Experimentally, Sb (R-3m) has a volume of 29.99 Å³/atom (78 K, diffraction). MS2 gives A7 Sb an atomic volume of 29.3 Å³ per atom.